{"formula": "dhcp lanthanum metal", "sg": "P63/mmc", "experiment": "volume 37.42 Å³/atom (diffraction)", "xc": "BLYP", "volume [Å³/atom]": 40.0}
{"formula": "alpha-uranium disilicide", "xc": "PBE", "spin moment of U [μB]": 1.66}
{"formula": "α-elemental tin", "experiment": "Sn (alpha (diamond cubic), Fd-3m): highest zone-centre phonon 196.7 cm⁻¹ (film, 300 K, Raman mapping)", "xc": "PBE", "remark": "without LO-TO splitting", "highest zone-center phonon [cm-1]": 172}
{"formula": "double perovskite tricalcium tungstate", "experiment": "formation enthalpy -2933 kJ/mol (298 K)", "xc": "PET-OMATPES (a learned potential that was trained on r2SCAN), at its own relaxed structure and not DFT's", "formation energy [eV/atom]": -3.03}
{"formula": "BPt2", "sg": "P63/mmc", "xc": "revPBE", "lattice constant a [Å]": 2.954, "lattice constant c [Å]": 10.454}
{"formula": "antifluorite sodium monosulfide", "sg": "Fm-3m", "experiment": "formation enthalpy -364.8 kJ/mol (298 K)", "xc": "optB88-vdW", "formation energy [eV/atom]": -1.22}
{"formula": "dilanthanum trisulfide", "sg": "Pnma", "experiment": "a = 7.66, b = 4.22, c = 15.95 Å (diffraction, on the paper's own axes)", "xc": "BEEF-vdW", "lattice constant a [Å]": 7.662, "lattice constant b [Å]": 4.172, "lattice constant c [Å]": 15.977}
{"formula": "trizinc diarsenide", "sg": "P42/nmc", "experiment": "a = 8.316, c = 11.76 Å (Zn3P2 type)", "xc": "vdW-DF3-opt2", "lattice constant a [Å]": 8.369, "lattice constant c [Å]": 11.779}
{"formula": "SrBi2O6", "sg": "P-31m", "xc": "r2SCAN+rVV10", "cohesive energy [eV per atom]": 4.23}
{"formula": "tetraindium triselenide", "sg": "Pnnm", "experiment": "longitudinal speed of sound 3.15 km/s (polycrystal, ultrasonic measurement), transverse speed of sound 1.81 km/s (polycrystal, ultrasonic measurement), Debye temperature 198 K (from elastic constants, ultrasonic pulse-echo)", "xc": "revTPSS", "longitudinal speed of sound [km/s]": 3.08, "transverse speed of sound [km/s]": 1.71, "Debye temperature [K]": 187}
{"formula": "α-caesium antimony chloride", "sg": "P321", "experiment": "volume 33.68 Å³/atom (diffraction)", "xc": "revPBE", "volume [Å³/atom]": 40.6}
{"formula": "B3 beryllium selenide", "xc": "HSE06", "formation energy [eV/atom]": -0.94}
{"formula": "AlB2-type zirconium boride", "experiment": "formation enthalpy -322.59 kJ/mol (298 K)", "xc": "PET-OMATPES (a learned potential that was trained on r2SCAN), at its own relaxed structure and not DFT's", "formation energy [eV/atom]": -1.07}
{"formula": "filled skutterudite LaRu4Sb12", "experiment": "a = 9.277 Å (single crystal)", "xc": "PBEsol", "lattice constant a [Å]": 9.267}
{"formula": "niobium tin carbide MAX phase", "xc": "BEEF-vdW", "formation energy [eV/atom]": -0.41}
{"formula": "C40 NbSi2", "sg": "P6222", "experiment": "a = 4.795 Å (hexagonal)", "xc": "PBEsol", "lattice constant a [Å]": 4.770, "lattice constant c [Å]": 6.570}
{"formula": "yttrium hypocarbide electride", "experiment": "volume 22.71 Å³/atom (diffraction)", "xc": "r2SCAN+D4", "volume [Å³/atom]": 23.0}
{"formula": "hexagonal GaMnPt", "sg": "P63/mmc", "experiment": "a = 4.334, c = 5.583 Å (single crystal, 300 K, single-crystal X-ray diffraction)", "xc": "BLYP", "lattice constant a [Å]": 4.398, "lattice constant c [Å]": 5.741}
{"formula": "spinel mercury chromium selenide", "experiment": "saturation moment per atom 0.8 μB (spinel)", "xc": "r2SCAN", "magnetic moment [μB/atom]": 0.86}
{"formula": "YVO4", "sg": "I41/amd", "xc": "r2SCANh", "formation energy [eV/atom]": -3.31}
{"formula": "cementite-type Pd3Si", "xc": "optB88-vdW", "volume [Å³/atom]": 14.9}
{"formula": "skutterudite iridium triantimonide", "experiment": "volume 24.73 Å³/atom (diffraction)", "xc": "HSE06+D3", "volume [Å³/atom]": 24.0}
{"formula": "AlN3Ti4 MAX phase", "xc": "SCAN", "elastic constant C33 [GPa]": 391, "elastic constant C44 [GPa]": 171, "elastic constant C66 [GPa]": 165}
{"formula": "ferroelectric lithium metatantalate", "sg": "R3c", "experiment": "formation enthalpy -1419.2 kJ/mol (hexagonal, 298 K)", "xc": "PBE", "formation energy [eV/atom]": -2.71}
{"formula": "1T-PtS2", "sg": "P-3m1", "case": "on the r2SCAN+rVV10 structure", "experiment": "band gap 0.95 eV (layer-type structure)", "xc": "r2SCANh", "calculated band gap [eV]": 1.25}
{"formula": "Bi2Cl3Cs3I6", "sg": "P-3m1", "xc": "HSE06", "volume [Å³/atom]": 44.3}
{"formula": "chalcopyrite silver aluminium diselenide", "experiment": "a = 5.95, c = 10.75 Å (chalcopyrite)", "xc": "RPBE", "lattice constant a [Å]": 6.126, "lattice constant c [Å]": 11.204}
{"formula": "monazite lanthanum(III) phosphate", "experiment": "volume 12.79 Å³/atom (diffraction)", "xc": "r2SCAN+D4", "volume [Å³/atom]": 12.7}
{"formula": "La2S5Zr", "sg": "Pnma", "experiment": "a = 11.478, b = 8.201, c = 7.38 Å (100 K, diffraction, on the paper's own axes)", "xc": "MS2", "lattice constant a [Å]": 11.480, "lattice constant b [Å]": 8.227, "lattice constant c [Å]": 7.397}
{"formula": "Hf5Sn3", "sg": "P63/mcm", "experiment": "a = 8.376, c = 5.737 Å (diffraction)", "xc": "r2SCAN+D3", "lattice constant a [Å]": 8.371, "lattice constant c [Å]": 5.676}
{"formula": "Rb2ZrF6", "sg": "P-3m1", "xc": "BLYP", "remark": "the highest polar mode's", "TO phonon at Γ [cm⁻¹]": 468}
{"formula": "xenotime terbium(III) phosphate", "xc": "rVV10, under hydrostatic pressure", "bulk modulus [GPa]": 142}